DFT results

| Formula | Symmetry | Case | Method | Remark | Volume [Å³ per atom] | lab value |
|---|---|---|---|---|---|---|
| beta-Si3N4 | - | -1.6% [0001] uniaxial strain | GFN1-xTB (tight binding) | - | 11 | unstrained Si3N4 (P63/m): volume 10.39 Å³/atom (150 K, diffraction) |
| Co3Cu2AgSb6 | R-3, rhombohedral | - | PBEsol | - | 18 | - |
| TiZrS2Se2 | P-3m1, trigonal | - | rVV10 | - | 23 | - |
| RbF5 | I41/amd, tetragonal | - | PET-MAD-S 1.6 (machine-learned potential) | doubtful: it relaxed to a cell whose proportions differ from the given one's by over 8% | 18 | - |
| Ti6Ga2C | Fm-3m | - | PET-OMat-S (machine-learned potential) | - | 15 | - |
| Ta2WN3 | P3, trigonal | under biaxial strain of -3% in the (0001) plane | PET-OMAD-S (machine-learned potential) | - | 11 | - |
| Ta5Ru | Cmmm, orthorhombic | - | r2SCAN | - | 17 | - |
| Ti2Ru4Ni2Al3Si | I4mm | -2% biaxial strain in the (001) plane | PBEsol | - | 13 | - |
| C18H14N2S4 | P21/c, monoclinic | under biaxial strain of -0.5% in the (100) plane | PET-OMAD-S+D3(BJ) (machine-learned potential) | - | 10 | unstrained C18H14N2S4 (P21/c): volume 11.28 Å³/atom (295 K, diffraction) |
| V2MoTe6 | C2/m, monoclinic | -0.75% [100] uniaxial strain | HSE06+D3(BJ) | - | 22 | - |
| AgInTeSe | Cc, monoclinic | P1 ordering, 67% unlike pairs | r2SCAN | - | 31 | - |
| Au2SiTe3 | Cm | - | SevenNet-0 (machine-learned potential) | - | 30 | - |